Computed values

Task: estimate the DFT-PBEsol result for GeSiO4 (C2221) (+1% isotropic strain within the (001) plane).
Answer: lattice parameter along the a axis 7.131 angstrom, lattice constant b 7.139 angstrom, lattice constant c 6.990 angstrom, mass per unit volume 3.074 g cm⁻³, mean NN distance 1.649 angstrom and smallest first-neighbour distance of germanium 1.743 angstrom

Q: What does DFT-PBE give for rhombohedral BaTiO3 (R3m) (-2% uniaxial strain along [0001])?
A: The lattice parameter along the a axis is 5.760 angstrom, the lattice constant c is 6.955 angstrom, the mass per unit volume is 5.814 g cm⁻³, the mean NN distance is 2.062 angstrom, the smallest first-neighbour distance of barium is 2.783 angstrom and the distance from barium to the furthest atom in its first coordination sphere is 2.926 angstrom.
Measurements on unstrained BaTiO3 (R3m) find a = 5.654, c = 6.954 Å (diffraction). Measurements on unstrained BaTiO3 (tetragonal, P4mm) find a density of 6000 kg/m³.